Formula; Space group; Theory; Remark; Result; measured
HNaO8P2Zn2; No. 2; DFT-r2SCAN; -; "band gap pressure coefficient 52.1 meV/GPa; calculated dE_g/d ln V -2.30 eV; calculated rate of change of the minimum vertical gap with the natural logarithm of volume -2.35 eV; hydrostatic bulk modulus 44.2 GPa"; -
TaP2O7; P21; DFT-r2SCAN; -; "band gap pressure coefficient 37.4 meV/GPa; calculated dE_g/d ln V -1.83 eV; calculated rate of change of the minimum vertical gap with the natural logarithm of volume -1.83 eV; log-log slope of magnetic moment versus volume -0.02; hydrostatic bulk modulus 49.1 GPa"; -
tin(II) bromide (SnBr2); No. 62; r²SCAN+rVV10; -; "band gap pressure coefficient -74.1 meV/GPa; calculated dE_g/d ln V 1.18 eV; calculated rate of change of the minimum vertical gap with the natural logarithm of volume 0.78 eV; hydrostatic bulk modulus 15.9 GPa"; -
SrLaCuS3; Pnma; DFT-r2SCAN; -; "band gap pressure coefficient -17.8 meV/GPa; calculated dE_g/d ln V 1.21 eV; calculated rate of change of the minimum vertical gap with the natural logarithm of volume 1.21 eV; hydrostatic bulk modulus 68.1 GPa"; -
C12H14CoN4O5Se2; No. 2; r²SCAN+rVV10; -; "band gap pressure coefficient -22.6 meV/GPa; calculated dE_g/d ln V 0.35 eV; calculated rate of change of the minimum vertical gap with the natural logarithm of volume 0.26 eV; log-log slope of magnetic moment versus volume -0.03; hydrostatic bulk modulus 15.4 GPa"; -
Ag2AsBa2Sb; No. 187; r²SCAN+rVV10; -; "band gap pressure coefficient 64.8 meV/GPa; calculated dE_g/d ln V -3.04 eV; calculated rate of change of the minimum vertical gap with the natural logarithm of volume -3.04 eV; hydrostatic bulk modulus 46.9 GPa"; -
rubidium chlorate (RbClO3); No. 160; DFT-r2SCAN; -; "band gap pressure coefficient -90.9 meV/GPa; calculated dE_g/d ln V 1.76 eV; calculated rate of change of the minimum vertical gap with the natural logarithm of volume 1.76 eV; hydrostatic bulk modulus 19.4 GPa"; -
Ag2S3; No. 43; r²SCAN+rVV10; -; "band gap pressure coefficient -166 meV/GPa; calculated dE_g/d ln V 3.89 eV; calculated rate of change of the minimum vertical gap with the natural logarithm of volume 3.61 eV; hydrostatic bulk modulus 23.4 GPa"; -
rhodium diarsenide (RhAs2); No. 14; DFT-r2SCAN; -; "band gap pressure coefficient 3.4 meV/GPa; calculated dE_g/d ln V -0.50 eV; calculated rate of change of the minimum vertical gap with the natural logarithm of volume -0.10 eV; hydrostatic bulk modulus 146 GPa"; -
Cu2ZnSnTe2Se2; C2; r²SCAN+rVV10; -; "band gap pressure coefficient 23.8 meV/GPa; calculated dE_g/d ln V -1.44 eV; calculated rate of change of the minimum vertical gap with the natural logarithm of volume -1.44 eV; hydrostatic bulk modulus 60.3 GPa"; -
silver antimonate (AgSbO3); No. 227; DFT-r2SCAN; -; "band gap pressure coefficient 34.1 meV/GPa; calculated dE_g/d ln V -5.08 eV; calculated rate of change of the minimum vertical gap with the natural logarithm of volume -4.99 eV; hydrostatic bulk modulus 149 GPa"; -
C8H12MnN2O4S; Pmc21; r²SCAN+rVV10; -; "band gap pressure coefficient -159 meV/GPa; calculated dE_g/d ln V 4.39 eV; log-log slope of magnetic moment versus volume 0.01; hydrostatic bulk modulus 27.6 GPa"; -
Ni15Ti4O24; P-3m1; r²SCAN+U; -; "band gap pressure coefficient -15.7 meV/GPa; calculated dE_g/d ln V 3.05 eV; calculated rate of change of the minimum vertical gap with the natural logarithm of volume 2.72 eV; log-log slope of magnetic moment versus volume 0.05; hydrostatic bulk modulus 194 GPa"; -
CdO6Sb2; No. 162; DFT-r2SCAN; -; "band gap pressure coefficient 40.2 meV/GPa; calculated dE_g/d ln V -4.64 eV; calculated rate of change of the minimum vertical gap with the natural logarithm of volume -4.11 eV; hydrostatic bulk modulus 115 GPa"; -
C8H2Cu2O6; No. 148; r²SCAN+rVV10; -; "band gap pressure coefficient 63.1 meV/GPa; calculated dE_g/d ln V -1.28 eV; calculated rate of change of the minimum vertical gap with the natural logarithm of volume -1.28 eV; log-log slope of magnetic moment versus volume 0.12; hydrostatic bulk modulus 20.3 GPa"; -
cesium sodium hexacyanoferrate(III) (Cs2NaFe(CN)6); No. 14; DFT-r2SCAN; -; "band gap pressure coefficient -20.1 meV/GPa; calculated dE_g/d ln V 0.42 eV; calculated rate of change of the minimum vertical gap with the natural logarithm of volume 0.42 eV; log-log slope of magnetic moment versus volume 0.01; hydrostatic bulk modulus 20.6 GPa"; -
BaIrNiO6; No. 149; r²SCAN+U; -; "band gap pressure coefficient -6.7 meV/GPa; calculated dE_g/d ln V 0.69 eV; calculated rate of change of the minimum vertical gap with the natural logarithm of volume 0.60 eV; log-log slope of magnetic moment versus volume 0.21; hydrostatic bulk modulus 103 GPa"; -
BrCl2IMn2; No. 160; r²SCAN+U+rVV10; -; "band gap pressure coefficient -101 meV/GPa; calculated dE_g/d ln V 2.00 eV; calculated rate of change of the minimum vertical gap with the natural logarithm of volume 1.40 eV; log-log slope of magnetic moment versus volume 0.01; hydrostatic bulk modulus 19.8 GPa"; -
AlCuSe4Zn2; No. 121; DFT-r2SCAN; -; "band gap pressure coefficient 78.1 meV/GPa; calculated dE_g/d ln V -5.34 eV; calculated rate of change of the minimum vertical gap with the natural logarithm of volume -5.34 eV; hydrostatic bulk modulus 68.4 GPa"; -
CuO14S2Sm2Te2; No. 2; DFT-r2SCAN; "4f levels left out; 4f moments left out"; "band gap pressure coefficient 38.8 meV/GPa; calculated dE_g/d ln V -2.08 eV; calculated rate of change of the minimum vertical gap with the natural logarithm of volume -2.11 eV; log-log slope of magnetic moment versus volume -0.06; hydrostatic bulk modulus 53.6 GPa"; -
Ba6Mo3O14; No. 143; r²SCAN+U; -; "band gap pressure coefficient -42.5 meV/GPa; calculated dE_g/d ln V 2.02 eV; calculated rate of change of the minimum vertical gap with the natural logarithm of volume 1.98 eV; log-log slope of magnetic moment versus volume 0.04; hydrostatic bulk modulus 47.6 GPa"; -
AuCl7Te; No. 2; r²SCAN+rVV10; -; "band gap pressure coefficient 9.2 meV/GPa; calculated dE_g/d ln V -0.09 eV; calculated rate of change of the minimum vertical gap with the natural logarithm of volume 0.03 eV; hydrostatic bulk modulus 10.0 GPa"; -
K2Al(SO4)F3; Pbcn; DFT-r2SCAN; -; "band gap pressure coefficient 145 meV/GPa; calculated dE_g/d ln V -5.34 eV; calculated rate of change of the minimum vertical gap with the natural logarithm of volume -5.36 eV; hydrostatic bulk modulus 36.8 GPa"; -
NaP2S6Sb; No. 4; DFT-r2SCAN; -; "band gap pressure coefficient -61.9 meV/GPa; calculated dE_g/d ln V 1.01 eV; calculated rate of change of the minimum vertical gap with the natural logarithm of volume 0.91 eV; hydrostatic bulk modulus 16.4 GPa"; -
CoO5Zn4; No. 156; r²SCAN+U; -; "band gap pressure coefficient 4.5 meV/GPa; calculated dE_g/d ln V -0.67 eV; calculated rate of change of the minimum vertical gap with the natural logarithm of volume -0.80 eV; log-log slope of magnetic moment versus volume 0.12; hydrostatic bulk modulus 149 GPa"; -
OsC4O4Cl2; C2/c; r²SCAN+rVV10; -; "band gap pressure coefficient -58.7 meV/GPa; calculated dE_g/d ln V 0.69 eV; calculated rate of change of the minimum vertical gap with the natural logarithm of volume 0.76 eV; hydrostatic bulk modulus 11.8 GPa"; -
BaF8Sr3; No. 221; DFT-r2SCAN; -; "band gap pressure coefficient 52.7 meV/GPa; calculated dE_g/d ln V -3.71 eV; calculated rate of change of the minimum vertical gap with the natural logarithm of volume -5.08 eV; hydrostatic bulk modulus 70.4 GPa"; -
Zn3TeO6; R3; DFT-r2SCAN; -; "band gap pressure coefficient 34.3 meV/GPa; calculated dE_g/d ln V -5.75 eV; calculated rate of change of the minimum vertical gap with the natural logarithm of volume -5.93 eV; hydrostatic bulk modulus 168 GPa"; -
Ba2S5SnZn; No. 36; r²SCAN+rVV10; -; "band gap pressure coefficient -19.8 meV/GPa; calculated dE_g/d ln V 0.89 eV; calculated rate of change of the minimum vertical gap with the natural logarithm of volume 0.89 eV; hydrostatic bulk modulus 45.2 GPa"; -
chromium tantalate (CrTaO4); No. 65; r²SCAN+U; -; "band gap pressure coefficient -11.2 meV/GPa; calculated dE_g/d ln V 2.61 eV; calculated rate of change of the minimum vertical gap with the natural logarithm of volume 2.60 eV; log-log slope of magnetic moment versus volume 0.20; hydrostatic bulk modulus 232 GPa"; CrTaO4 (alloy, P42/mnm): bulk modulus = 181 GPa
SrCaS2; P4/nmm; r²SCAN+rVV10; -; "band gap pressure coefficient -39.4 meV/GPa; calculated dE_g/d ln V 2.28 eV; calculated rate of change of the minimum vertical gap with the natural logarithm of volume 2.28 eV; hydrostatic bulk modulus 58.0 GPa"; -
wurtzite-stannite Cu2HgGeS4; Pmn21; DFT-r2SCAN; -; "band gap pressure coefficient 44.8 meV/GPa; calculated dE_g/d ln V -3.37 eV; calculated rate of change of the minimum vertical gap with the natural logarithm of volume -3.37 eV; hydrostatic bulk modulus 75.4 GPa"; -